Simulation summary

Calculations on La6RhIn3 (space group Pnnm) with r2SCAN yield a DOS at E$_{F}$ of 0.78 per eV per atom.
Calculations on C10H10ClN3O2S (space group Cc) with r2SCAN+rVV10 yield a Cl NQCC (absolute value) of 76.1 MHz and a highest Cl NQR frequency of 38.2 MHz.
Calculations on AlCoSi (space group F-43m) with r2SCAN yield a 3d-projected electron count per Co site in the occupied bands of 8.1, a Co 3d-band center vs. E$_{F}$ (occupied states) of -1.81 eV, a 3p-projected electron count per Al site in the occupied bands of 2.0, an Al 3p-band center vs. E$_{F}$ (occupied states) of -4.47 eV, a 3p-projected electron count per Si site in the occupied bands of 2.8 and a Si 3p-band center vs. E$_{F}$ (occupied states) of -3.91 eV.
Calculations on PtRhLa$_{4}$Te$_{2}$ (space group P2/m) with r2SCAN+rVV10 yield a 5d-projected electron count per Pt site in the occupied bands of 8.9, a Pt 5d-band center vs. E$_{F}$ (occupied states) of -3.67 eV, a 5s-projected electron count per Te site in the occupied bands of 1.6, a Te 5s-band center vs. E$_{F}$ (occupied states) of -11.41 eV, a 5p-projected electron count per Te site in the occupied bands of 4.4 and a Te 5p-band center vs. E$_{F}$ (occupied states) of -3.08 eV.
Calculations on ZrBaSe$_{2}$S (space group P4/mmm) with r2SCAN+rVV10 yield a basal-plane hole effective mass of 0.78 m_0 and a hole effective mass along [001] of 1.0 m_0.
Calculations on AgInGeS₄ (space group I4̄) with r2SCAN yield a ratio of bulk modulus to shear modulus of 1.87, a longitudinal wave velocity of 3.75 km s⁻¹, a transverse sound velocity of 2.10 km s⁻¹, an average elastic wave velocity v$_{m}$ of 2.33 km s⁻¹, a Debye temperature of 243 K and a κ$_{L}$,min of 0.54 W/(m K).
Calculations on C$_{5}$H$_{8}$S$_{2}$ (space group P2$_{1}$/c) with r2SCAN+rVV10 yield an electron effective mass m* of 3.20 m_0.
With r2SCAN+U shifted to the HSE06 gap, we obtain for Ce2I3Cl2 (space group C2/m) a long-wavelength refractive index of 2.41, an ε$_{inf}$ of 5.82, an optical constant n at 589 nm of 1.91, a Δn(λ → ∞) of 0.926, an optical anisotropy Δn (589 nm) of 0.439 and a direct optical absorption onset E$_{onset}$ at 1 μm⁻¹ of 0.98 eV.
Calculations on CdDy$_{2}$S$_{4}$ (space group Fd-3m) with r2SCAN+rVV10 yield a density of states effective mass for electrons of 0.26 m_0, a N$_{c}$ at 300 K of 3.3e+18 cm⁻³, an E$_{CB2}$ − E$_{CB1}$ of 1.11 eV, an effective mass of holes of 1.0 m_0, a hole DOS effective mass of 2.6 m_0 and an effective DOS N$_{v}$ (T = 300 K) of 1e+20 cm⁻³.
Calculations on FrCrC$_{2}$O$_{6}$ (space group R-3) with r2SCAN+U yield a mean Cr spin magnetic moment including the spin polarization it induces of 3 μ_B.
With r2SCAN+U+rVV10, we obtain for C6H12CaMnO12 (space group C2/c) a dE_g/dP of -78.3 meV/GPa, a computed dE_g/d ln V of 2.32 eV, a computed direct-gap volume deformation potential a$_{V}$ of 2.26 eV, a slope of ln(magnetic moment) vs. ln(volume) of 0.00 and a bulk modulus of 29.6 GPa.
Calculations on LaP$_{2}$ (lanthanum diphosphide) (space group P2$_{1}$/c) with r2SCAN yield an elastic stiffness constant C$_{46}$ of -1.1 GPa.
With r2SCAN+rVV10, we obtain for NpLa$_{2}$Rb$_{3}$Te$_{6}$ (space group C2/m) a density of states effective mass for electrons of 1.0 m_0, a N$_{c}$ at 300 K of 2.5e+19 cm⁻³, an energy difference from the first conduction band to the next with the same spin of 0.09 eV, an energy offset to the CBM of the other spin channel of 0.13 eV, an effective mass of holes of 1.6 m_0 and a hole DOS effective mass of 0.92 m_0.
Calculations on Be$_{2}$Ir$_{2}$CoFeSi$_{2}$ (space group P-4m2) with r2SCAN yield an ε″ (interband, 0.5 eV) of 22, an ε″ (interband, 0.75 eV) of 16, an ε″ (interband, 1 eV) of 17, an ε″ (interband, 1.25 eV) of 16, an ε″ (interband, 1.5 eV) of 15 and an ε″ (interband, 2 eV) of 15.
Calculations on MnCo$_{3}$N$_{4}$ (space group I-42m) with r2SCAN yield a mean Mn spin magnetic moment including the spin polarization it induces of 1.37 μ_B.
Calculations on InNiMg$_{2}$ (space group P6$_{3}$/mmc) with r2SCAN yield an intensity reflection coefficient at 450 nm of 61 %, an intensity reflection coefficient at 550 nm of 55 %, an intensity reflection coefficient at 633 nm of 56 % and an intensity reflection coefficient at 650 nm of 57 %.
With r2SCAN, we obtain for BaTaVO6 (space group P3) an electron effective mass m* of 11.00 m_0.
With r2SCAN, we obtain for Mg$_{3}$CaSr$_{3}$ (space group Cmmm) an average Bader charge of Sr of 1.08 e, an average Bader charge of Ca of 1.04 e and an average Bader charge of Mg of -1.43 e.
Calculations on Cr$_{3}$Tl$_{2}$Se$_{6}$ (space group C2/m) with r2SCAN yield an average Bader volume per Tl atom of 29.4 Å^3, an average Bader volume per Cr atom of 10.8 Å^3 and an average Bader volume per Se atom of 28.8 Å^3.
Calculations on CrTlNa$_{2}$F$_{8}$ (space group Cmmm) with r2SCAN+U yield a m$_{e}$* along a of 0.79 m_0, an electron effective mass along [001] of 1.2 m_0 and a b-axis electron effective mass of 1.5 m_0.
Calculations on AuAgCuMg (space group P4/nmm) with r2SCAN yield an ε″ (interband, 0.5 eV) of 97, an ε″ (interband, 0.75 eV) of 34, an ε″ (interband, 1 eV) of 21, an ε″ (interband, 1.25 eV) of 15, an ε″ (interband, 1.5 eV) of 8.6 and an ε″ (interband, 2 eV) of 3.6.
With r2SCAN, we obtain for Sc$_{2}$CSb (space group P6$_{3}$/mmc) an orbital-resolved DOS at E$_{F}$ for Sc 3d (eV⁻¹ per Sc atom) of 0.36, an orbital-resolved DOS at E$_{F}$ for C 2p (eV⁻¹ per C atom) of 0.014, an orbital-resolved DOS at E$_{F}$ for Sb 5s (eV⁻¹ per Sb atom) of 0.011 and an orbital-resolved DOS at E$_{F}$ for Sb 5p (eV⁻¹ per Sb atom) of 0.26.
Calculations on CeRu4Sb12 (space group Im-3) with r2SCAN yield a η$_{Q}$(Sb) of 0.40, a Sb NQCC (absolute value) of 249 MHz and a highest Sb NQR frequency of 72.6 MHz.
With r2SCAN, we obtain for SnAlPt$_{2}$ (space group P2$_{1}$/m) a maximum ρλ over the transport axes of 18.8 ×10⁻¹⁶ Ω m².
With r2SCAN, we obtain for FeRhIrPd (space group P4mm) a net magnetic moment μ of 0.00 μ_B/atom.
With r2SCAN+rVV10, we obtain for ScAgRbCl$_{6}$ (space group C2) an effective electron mass at 2° to the [101] direction of 4.7 m_0, a b-axis electron effective mass of 6.2 m_0 and an effective mass of electrons in the [10−1] direction of 15 m_0.
Calculations on GaLiK$_{2}$As$_{2}$ (space group Cmce) with r2SCAN + SOC yield a valence-band spin splitting Δ$_{v}$ of 0.00 meV, a spin-splitting coefficient α$_{VB}$ of 0.00 eV Å, a spin-splitting energy ΔE (CB) of 0.00 meV and a SOC-induced spin-splitting parameter α (conduction band) of 0.00 eV Å.
Calculations on GaRhRuGe (space group F-43m) with r2SCAN yield a 400–700 nm absorption cross section per volume of a sphere in water in the small-particle limit of 15 μm²/μm³ and a 700–1350 nm absorption cross section per volume of a sphere in water in the small-particle limit of 5.7 μm²/μm³.
Calculations on VPdCaO$_{5}$ (space group P-1) with r2SCAN yield a density of states effective mass for electrons of 4.0 m_0, a N$_{c}$ at 300 K of 2e+20 cm⁻³, an energy difference from the first conduction band to the next with the same spin of 0.47 eV, an effective mass of holes of 4.7 m_0, a hole DOS effective mass of 6.9 m_0 and an effective DOS N$_{v}$ (T = 300 K) of 4.5e+20 cm⁻³.
Measurements on Ba2OTe (P4/nmm) find a volume of 31.49 Å³/atom (200 K, diffraction). With r2SCAN+rVV10, we obtain for Ba$_{2}$OTe (space group P4/nmm) a mean atomic volume of 31.7 Å^3/atom.
With r2SCAN, we obtain for AlGa$_{8}$Zn$_{2}$ (space group C2/m) a maximum ρλ over the transport axes of 17.4 ×10⁻¹⁶ Ω m².
Calculations on RbMnO4 (space group Pnma) with r2SCAN shifted to the HSE06 gap yield a long-wavelength refractive index of 2.01, an ε$_{inf}$ of 4.04, an optical constant n at 589 nm of 2.14, a Δn(λ → ∞) of 0.009, an optical anisotropy Δn (589 nm) of 0.008 and an Abbe number (ν$_{d}$) of 9.0.